Simulation summary

Compound  Space group  Case  Theory  Longitudinal wave velocity of the polycrystalline aggregate [km s⁻¹]  Polycrystalline transverse sound velocity [km s⁻¹]  Debye temperature from elastic constants [K]  experimental value
LiAlGe  F4̄3m  -  MACE-MPA-0 (machine-learned potential)  5.548  3.164  399.9  -
ordered Sn₀.₅Si₀.₅O₂  F4̄3m  -  SevenNet-0+D3(BJ) (machine-learned potential)  7.245  3.011  358.2  -
Pt  Fm3̄m  -  EAM (force field)  4.111  1.700  231.9  longitudinal speed of sound = 3.96 km/s (298 K), transverse speed of sound = 1730 m/s (293 K), Debye temperature = 240 K (calorimetric, low-temperature limit)
gamma′-Ni₃Al  -  -  DFT (PBE)  6.295  3.394  502.1  Debye temperature = 438 K (single crystal, from elastic constants, from elastic moduli, Leibfried method)
c-TiS₂  -  -  r2SCAN meta-GGA  5.606  3.286  401.8  TiS2 (P-3m1): Debye temperature = 234 K (powder, calorimetric, from T^3 term, counting one atom per formula unit, low-temperature heat capacity)
RuPtAgAl  F4̄3m  -  PET-OMat-S (machine-learned potential)  4.466  1.941  263.7  -
rock-salt GeS  Fm-3m  -  MACE-MPA-0 (machine-learned potential)  5.161  2.743  334.5  -
ZrC  Fm3̄m  in the TaC lattice  PET-OMAD-S (machine-learned potential)  9.411  5.160  771.5  unstrained ZrC (NaCl type, Fm-3m): Debye temperature = 617 K (298 K, diffraction, X-ray Debye-Waller factors)